First-principles data

Crystal	Space group	Case	Theory	Computed electronic band gap [eV]	experimental value
Hg1 Pb5 S6	P-3m1, #164	-	LDA (VWN)	0.43	-
NiCu2Sn2	P-6m2	+3.6% shear strain between [1-100] and [0001]	MS-PBEl	0.00	-
Br4 Cl2 In1 Rb1 Sn1	C2, #5	under biaxial strain of -1.6% in the (001) plane	r²SCANh	3.06	-
Mg1 O3 Zn2	I-4m2, #119	-	r2SCAN meta-GGA	1.96	Mg1 O3 Zn2 (alloy, P63mc): band gap 3.99 eV (film, optical transmission)